Calculated properties

stannite Cu2CdSnTe4, Se substituting for Te, 1 in every 16 substituted by WC => calculated largest Eg near the Fermi energy 0.453 eV, calculated occupied-unoccupied gap 0.000 eV
In4Ga3P7 [R3m, no. 160], As substituting for P (site 7 of 7), 1 in every 21 substituted by HSE06 hybrid DFT => calculated largest Eg near the Fermi energy 1.344 eV, calculated occupied-unoccupied gap 1.344 eV
ZrSn3SSe7 [P1, no. 1], neutral S antisite on the Se site (site 1 of 7), supercell size: 24 atoms by GW (G₀W₀@r2SCAN) (remark: doubtful) => calculated largest Eg near the Fermi energy 0.537 eV, calculated occupied-unoccupied gap 0.537 eV
Mg5NiO6 [C2/m, no. 12], neutral vacant Mg site (site 1 of 3), supercell size: 36 atoms by HSE06 hybrid DFT (remark: doubtful) => calculated largest Eg near the Fermi energy 1.617 eV
InGa3PAs3 [P3m1, no. 156], Te substituting for P, 1 in every 4 substituted by HSE06 hybrid DFT => calculated largest Eg near the Fermi energy 0.621 eV, calculated occupied-unoccupied gap 0.000 eV
WMo4S4Se6, two-dimensional structure by HISS => calculated largest Eg near the Fermi energy 2.113 eV, calculated occupied-unoccupied gap 2.113 eV
karrooite (magnesium dititanate), Ag substituting for Mg, 1 in every 6 substituted by RS-DDH (remark: doubtful) => calculated largest Eg near the Fermi energy 2.614 eV [experiment: undoped MgTi2O5 (Cmcm): band gap 3.6 eV (298 K)]
Cu2Al2Se3Te [C2, no. 5], Br substituting for Se (site 2 of 2), 1 in every 12 substituted by rev-vdW-DF2 => calculated largest Eg near the Fermi energy 0.643 eV, calculated occupied-unoccupied gap 0.000 eV
InGaN2 [Cc], neutral In-on-Ga antisite (site 1 of 2), 32-atom cell by r2SCAN meta-GGA => calculated largest Eg near the Fermi energy 0.831 eV, calculated occupied-unoccupied gap 0.831 eV [experiment: In0.5Ga0.5N (alloy, wurtzite, P63mc): band gap 1.75 eV (film, 295 K, optical absorption)]
SrIn2P2 [R-3m, no. 166], Sn substituting for P, 1 in every 14 substituted by HSE06 hybrid DFT => calculated largest Eg near the Fermi energy 0.334 eV, calculated occupied-unoccupied gap 0.000 eV
Rb2N3I [P4/mbm, no. 127], Se substituting for N (5-fold site), 1 in every 12 substituted by HSE06 hybrid DFT => calculated largest Eg near the Fermi energy 2.466 eV, calculated occupied-unoccupied gap 1.593 eV, net μ_spin per cell 1 Bohr magnetons, highest spin moment of any atom 0.220 Bohr magnetons
Cs2PdSeTe [Imm2, no. 44], neutral Cu interstitial, supercell size: 35 atoms by optB88-vdW => calculated largest Eg near the Fermi energy 0.784 eV, calculated occupied-unoccupied gap 0.000 eV
copper thiophosphate [Pmn21, no. 31], Sc substituting for Cu (site 1 of 2), 1 in every 12 substituted by HSE06 hybrid DFT => calculated largest Eg near the Fermi energy 1.684 eV, calculated occupied-unoccupied gap 1.684 eV
stannite Cu2HgSiTe4 [I-42m, no. 121], Se substituting for Te, 1 in every 16 substituted by HSE06 hybrid DFT => calculated largest Eg near the Fermi energy 0.784 eV, calculated occupied-unoccupied gap 0.784 eV
Ca2B2SiO7 [P-421m, no. 113] by HSE06 hybrid DFT => calculated largest Eg near the Fermi energy 7.678 eV, calculated occupied-unoccupied gap 7.678 eV
Na2Li2IrO4 [C2/m] by HSE06 hybrid DFT => calculated largest Eg near the Fermi energy 1.897 eV, highest spin moment of any atom 0.650 Bohr magnetons
ZnTe [P6422] by r2SCANh => calculated largest Eg near the Fermi energy 1.471 eV, calculated occupied-unoccupied gap 1.471 eV [experiment: ZnTe (F-43m): band gap 2.39 eV (2 K)]
Al5AsSb4 [I-4, no. 82], Te substituting for Sb, 1 in every 16 substituted by r2SCAN meta-GGA => calculated largest Eg near the Fermi energy 1.512 eV, calculated occupied-unoccupied gap 0.000 eV
HfZr3S6Se2 [Cm] by DFT-LDA => calculated largest Eg near the Fermi energy 0.379 eV, calculated occupied-unoccupied gap 0.379 eV
Li4Ca3Si2N6 [C2/m, no. 12], neutral native N interstitial, supercell size: 30 atoms by DFT (PBEsol) (remark: doubtful) => calculated largest Eg near the Fermi energy 1.170 eV
RbK5As2 [P3m1], neutral K vacancy (next to 3 As, 3 K and 3 Rb), 24-atom cell by r2SCAN meta-GGA => calculated largest Eg near the Fermi energy 0.426 eV, calculated occupied-unoccupied gap 0.000 eV
α-silicon nitride, Sn substituting for Si (site 2 of 2), 1 in every 12 substituted by r2SCAN+rVV10 => calculated largest Eg near the Fermi energy 4.340 eV, calculated occupied-unoccupied gap 4.340 eV [experiment: undoped Si3N4 (P31c): optical gap 5.6 eV (powder, diffuse reflectance edge)]
Ga2AlPAs2 [P3m1, no. 156] by DFT-LDA => calculated largest Eg near the Fermi energy 0.956 eV, calculated occupied-unoccupied gap 0.956 eV
CsTlBr2 [R-3m, no. 166], S substituting for Br, 1 in every 14 substituted by HSE06 hybrid DFT => calculated largest Eg near the Fermi energy 2.766 eV, calculated occupied-unoccupied gap 0.727 eV, net μ_spin per cell 1 Bohr magnetons, highest spin moment of any atom 0.399 Bohr magnetons